When InTe (#187) is calculated with r²SCAN+D3(BJ), the volume per atom is 35.9 Å³ per atom. Experiment gives InTe (Fm-3m) a volume of 29.22 Å³/atom (diffraction).
When Ca₂F₃Cl (#160) is calculated with HSE06@PBE, the computed min. direct gap is 7.533 eV.
When Li2BiNbO6 (R3) (+0.5% uniaxial strain along [0001]) is calculated with PET-OMat-S (machine-learned potential), the volume per atom is 11.6 Å³ per atom.
When NbKSe₃ (#160) is calculated with DFT-r2SCAN, the mass per unit volume is 4.425 g/cc, the nearest-neighbor distance averaged over all atoms is 2.631 angstrom, the unit-cell parameter a is 7.232 angstrom, the cell length c is 9.170 angstrom and the d_avg (Se site to first-shell neighbours) is 2.384 angstrom.
When YHg (R-3m) is calculated with DFT (LDA), the K0 is 71 GPa.
We ran DFT-PBE on SrF2 (Pnma) (+1.2% shear strain between [001] and [010]) and found that its lowest optical phonon frequency at Γ (imaginary shown as negative) is 52.23 cm^-1, its mean clamped-ion dielectric constant is 2.368 and its directionally averaged long-wavelength refractive index is 1.539. When SrF2 (Fm-3m) is measured, the electronic permittivity is 2.07 (on a single crystal). When unstrained SrF2 (PbCl2 type, Pnma) is measured, the refractive index is 1.482 (at 589 nm).
When Sr5Co2Cr3O14 (P1) is calculated with PBE+U, the magnetization M is 0.25 μ_B/atom.
We ran DFT (LDA) on Ta₂W₂STe₇ (#8) (remark: doubtful: it includes the strain energy of another functional's geometry) and found that its ΔEf is -0.30 eV per atom.
We ran PET-OMAD-S (machine-learned potential) on cubic TiSrO₃ ((111) plane strained biaxially by -3%, remaining dimensions unchanged) (remark: without LO-TO splitting) and found that its highest phonon wavenumber at q = 0 (without LO–TO splitting) is 613 cm^-1. In experiments on unstrained TiSrO3 (cubic perovskite, Pm-3m), the highest zone-centre phonon is 546 cm⁻¹ (earlier experimental reports).
When a 2D slab of SnO₂ (uniaxial strain εyy = -1%, y in-plane and ⊥ shortest lattice vector) is calculated with DFT-HSE06, the IP is 9.66 eV.
When TiSiS₄ (#115) is calculated with r²SCAN+rVV10, the elastic constant C13 is 9.84 GPa, the elastic constant C33 is 31.64 GPa, the elastic constant C44 is 9.92 GPa and the Poisson's ratio (Hill) is 0.261.
When SnTiCa₂O₆ (#25) (under 8 GPa) is calculated with DFT-PBE (remark: doubtful), the hole conductivity effective mass (directional harmonic mean) is 1.496 m0.
We ran DFT-PBE on AlInN₂ (#156) and found that its computed bandgap is 0.35 eV. In the lab, Al0.5In0.5N (alloy, wurtzite, P63mc) shows an optical gap of 2.56 eV (film, sputtered on sapphire, degenerate n-type 10^20-10^21 cm-3, Burstein-Moss shifted).
When Ni3AgCuIn (P-6m2) is calculated with DFT (LDA) (remark: doubtful: it includes the strain energy of another functional's geometry), the ΔEf is 0.19 eV per atom.
When γ-AgMgSb (+1.2% equibiaxial strain in (001)) is calculated with DFT-PBEsol, the volume per atom is 22.8 Å³ per atom. When unstrained AgMgSb (I-4c2) is measured, the volume is 22.27 Å³/atom (diffraction).
We ran MS2 on HfNbO4 (P-4m2) (on the lattice of HfTiO4) and found that its density of states within about 0.2 eV of the Fermi energy is 0.694 states/eV per atom.
When PbCuLiN₂ (#115) (under 4 GPa) is calculated with DFT-PBEsol, the unit-cell parameter a is 3.705 angstrom, the cell length c is 4.492 angstrom, the mass per unit volume is 8.231 g/cc, the nearest-neighbor distance averaged over all atoms is 2.155 angstrom, the smallest first-neighbour distance of lithium is 2.241 angstrom and the maximum first-shell bond length around lithium is 2.246 angstrom.
When a 2D slab of ZrSSe is calculated with MS2, the average electron effective mass is 0.47 m0.
When SnHfSr₂O₆ (#123) is calculated with DFT-PBE, the volume per atom is 14.1 Å³ per atom.
When TaAlSn₂O₆ (#123) is calculated with MACE-MPA-0 (machine-learned potential), the volume per atom is 12.4 Å³ per atom.
We ran DFT-r2SCAN on Pt₂CoFeB₄ (#6) and found that its density of states within about 0.2 eV of the Fermi energy is 0.211 states/eV per atom.
When Cd₂SeTe (#156) is calculated with AM05, the computed bandgap is 0.23 eV.
We ran PET-OMAD-S (machine-learned potential) on Cs2Sr2Cl3I3 (P-4m2) (remark: without LO-TO splitting) and found that its highest phonon wavenumber at q = 0 (without LO–TO splitting) is 260 cm^-1.
When KBiO2 (P4mm) is calculated with DFT (LDA) (remark: without LO-TO splitting), the highest phonon wavenumber at q = 0 (without LO–TO splitting) is 337 cm^-1.